First-principles data

According to PET-MAD-S 1.6 (machine-learned potential), AgLaO2 in #166 has a frequency of the lowest Γ-point optical mode (negative values denote imaginary frequencies) of 84.60 cm⁻¹.
At the LDA level, 3R-molybdenum diselenide ((0001) biaxial strain, ε = +1.2%) shows a strain energy per atom of 3.751 meV per atom and an average in-plane stress (σxx + σyy)/2 (tensile > 0) of 2.656 GPa.
According to r2SCAN, ordered Sn0.5Ge0.5Se2 in #82 has a frequency of the lowest Γ-point optical mode (negative values denote imaginary frequencies) of 50.51 cm⁻¹, a Tr(κL)/3 at 300 K of 2.161 W m⁻¹ K⁻¹, a κL (⊥ c, 300 K) of 1.851 W m⁻¹ K⁻¹ and an isotropic average of the lattice thermal conductivity tensor at 300 K in the absence of isotopic disorder of 2.202 W m⁻¹ K⁻¹.
According to MS2, Ru2CuAl3 in #123 has a density of states within about 0.2 eV of the Fermi energy of 0.287 states/eV per atom.
According to HSE06, ordered ScSi1.5Ge0.5 in #166 has an average volume per atom of 17 Å³/atom.
At the PBEsol level, TiPSe in #71 (cell parameters taken from ZrPSe) shows a frequency of the lowest Γ-point optical mode (negative values denote imaginary frequencies) of 117.9 cm⁻¹.
According to PBEsol+D3, chalcopyrite CuInSe2 in I-42d has an average volume per atom of 24 Å³/atom. When CuInSe2 (I-42d) is measured, the volume is 24.29 Å³/atom (diffraction).
At the PBEsol level, GaAlInB2N5 in #8 ((001) biaxial strain, ε = -0.8%) shows a strain energy per atom of 1.562 meV per atom and an average in-plane stress (σxx + σyy)/2 (tensile > 0) of -3.368 GPa.
At the PET-OMAD-S (machine-learned potential) level, InTe in Fm-3m shows a GH of 17.02 GPa, an aggregate Young's modulus Y (VRH) of 45.38 GPa, a second-order elastic constant C11 of 77.64 GPa, a second-order elastic constant C12 of 29.16 GPa, a second-order elastic constant C44 of 13.39 GPa and a νH of 0.333.
According to HSEsol, NbRh3Ga2 in #123 has an average volume per atom of 14 Å³/atom.
At the HSE06 level, Co4SiGe in Imma (on the lattice of Pd4SiGe) shows a total magnetic moment per atom of 1.3 μ_B/atom.
According to HSEsol, cadmoselite (cadmium selenide) ((10-10) biaxial strain, ε = -2%) has a calculated electronic band gap of 1.5 eV. In the lab, unstrained CdSe (hexagonal, P63mc) shows a band gap of 1.7 eV.